First-principles data

Q: What does PBEsol give for cubic RuSrO3 (6 GPa) (remark: not the ground state; doubtful)?
A: The volume is 11.6 Å^3/atom.
Measurements on RuSrO3 (Pnma) at ambient pressure find a volume of 12.08 Å³/atom (diffraction).

Task: estimate the PBE result for half-Heusler BiPdY (+2% [110] uniaxial strain).
Answer: mass density 8.768 g/cc, nearest-neighbor distance averaged over all atoms 2.901 angstrom, shortest Bi–neighbor distance in the first coordination shell 2.902 angstrom, longest center-to-vertex distance in the Bi coordination polyhedron 2.937 angstrom and mean ε_trans -0.552 %

Task: estimate the LAK result for AgLaO3 [Pm-3m, cubic] (remark: doubtful).
Answer: N(E) within ~0.2 eV of EF 0.168 states/eV per atom

Task: estimate the PBE result for Hf2SrBaO6 [P4/mmm, tetragonal] (P4/mmm ordering, 67% unlike pairs).
Answer: theoretical VBM–CBM gap 3.82 eV